DFT results

At the MACE-MPA-0+D3(BJ) (machine-learned potential) level, wurtzite GaP [P63mc] shows a mean atomic volume of 20.3 A^3/atom. In experiments on GaP (F-43m), the volume is 20.24 Å³/atom (diffraction). According to r²SCAN, monoclinic triiron tetraselenide [C2/m] (ferromagnetic configuration) has a density of states within about 0.4 eV of the Fermi energy of 0.627 states/eV per atom, a spin polarisation of the electronic states near the Fermi level of 0.29 % and a max. atomic spin moment ms of 2.553 μB. Measurements on Fe3Se4 (monoclinic Cr3S4 type, C2/m) find an ordered moment of 2.27 μB (powder, for Fe, 4.2 K, neutron diffraction). At the GGA-PBE level, zinc gallium telluride [Ama2] shows a crystallographic density Dx of 5.375 g/cm3, a mean nearest-neighbour distance of 2.652 Å, a cell length a of 8.588 Å, a lattice parameter b of 8.560 Å and a c lattice constant of 12.02 Å. Measurements on ZnGa2Te4 (defect chalcopyrite, I-4) find a density of 5.67 g/cm³ (structure assignment uncertain). According to r²SCAN, WCoIr [Imma] has a total magnetic moment per atom of 0.53 μ_B/atom. At the GGA-PBE level, ordered Hf0.75Zr0.25Se2 [C2/m] (biaxially strained by +2% in the (100) plane) (remark: doubtful) shows an electron effective mass m* of 0.52 m0. At the GGA-PBE level, I6Na3Sc [Fm-3m] (under an applied pressure of 1.5 GPa) shows a cell length a of 11.59 Å, a crystallographic density Dx of 3.732 g/cm3, a mean nearest-neighbour distance of 3.097 Å, a shortest Na–neighbor distance in the first coordination shell of 2.967 Å, a longest Na–X distance (X = first-shell neighbor) of 4.099 Å and a ΔV/V0 of -8.354 %. At the GGA-PBE level, InN7Sc6 [Immm] (uniaxially strained by -4.5% along [010]) shows a cell length a of 3.258 Å, a lattice parameter b of 4.342 Å, a c lattice constant of 22.77 Å, a crystallographic density Dx of 4.976 g/cm3, a mean nearest-neighbour distance of 2.171 Å and a shortest In–neighbor distance in the first coordination shell of 2.171 Å. According to optB88-vdW, indium fluoride [R-3c] has an elastic modulus C33 of 83.19 GPa, an elastic modulus C44 of 37.24 GPa, an isotropic Poisson ratio (VRH) of 0.314, a polycrystalline longitudinal sound velocity of 4.055 km s⁻¹, a polycrystalline transverse sound velocity of 2.111 km s⁻¹ and a Debye temperature from elastic wave velocities of 292.8 K. At the GGA-PBE level, ordered BaZr0.5Ti0.5O3 [P4/mmm] (under an applied pressure of 10 GPa) shows a mean atomic volume of 13.4 A^3/atom. At the PET-OMAD-S (machine-learned potential) level, cubic strontium titanate [Pm-3m] (biaxially strained by +1.6% in the (001) plane) shows a strain energy of 6.589 meV/atom and a mean in-plane normal stress in the tension-positive convention of 5.443 GPa. According to r²SCAN, ordered Hf2.5Zr2.5Pt3 [Amm2] (biaxially strained by +1.5% in the (001) plane) has a cell length a of 5.414 Å, a lattice parameter b of 14.46 Å, a c lattice constant of 8.088 Å, a crystallographic density Dx of 13.21 g/cm3, a mean nearest-neighbour distance of 2.769 Å and a shortest Zr–neighbor distance in the first coordination shell of 2.705 Å. At the r2SCANh level, SeTe2Zn3 [C222] shows a calculated energy gap of 2.25 eV.